Simulation summary

Task: estimate the DFT-r2SCAN result for tetragonal CaIrSn (P4/nmm) (pressurized to 1.5 GPa).
Answer: change in volume -1.978 %

Task: estimate the MACE-MPA-0 (machine-learned potential) result for Mg3CdO4 (Imm2) (remark: without LO-TO splitting).
Answer: top optical phonon 564 cm-1

Task: estimate the DFT-r2SCAN result for orthorhombic Nb3Al5 (Cmmm).
Answer: volume 16 Å³/atom

In experiments on CdTe (F-43m), the volume is 34.01 Å³/atom (diffraction).
Task: estimate the MS2 result for CdTe.
Answer: volume 34 Å³/atom

Q: What does DFT-PBEsol give for tetragonal CsBiF4 (P4/mmm)?
A: The volume is 19 Å³/atom.

Q: What does r2SCANh give for Al2PAs (P3m1) (-2.4% biaxial strain in the (0001) plane)?
A: The calculated band gap is 2.4 eV.

Task: estimate the DFT-r2SCAN result for tetragonal TiAl2Si (I4/mmm) (in the ZrAl2Si lattice).
Answer: resistivity times mean free path, ρλ (in the basal plane) 16.16 10⁻¹⁶ Ω m² and resistivity times mean free path, ρλ (along c) 13.61 10⁻¹⁶ Ω m²

Q: What does WC give for rhombohedral perovskite CsGeCl3?
A: The calculated smallest direct gap is 0.754 eV.

Q: What does SCAN give for trigonal PbCdSTe (P3m1)?
A: The mean electron mass is 0.42 m_e.

Task: estimate the DFT-r2SCAN result for Li2MgZnN2 (R3m).
Answer: volume 10 Å³/atom

Q: What does MACE-MPA-0 (machine-learned potential) give for monoclinic MgCdHg2Se4 (Cm)?
A: The shear modulus (Hill average) is 13.84 GPa, the Young's modulus (Hill average) is 37.21 GPa, the Poisson's ratio (Hill average) is 0.344, the longitudinal speed of sound in a polycrystal is 3.131 km/s, the transverse speed of sound in a polycrystal is 1.528 km/s and the elastic Debye temperature is 164.7 K.

Task: estimate the WC result for tetragonal Ba3STe2 (I4/mmm).
Answer: calculated band gap 1.5 eV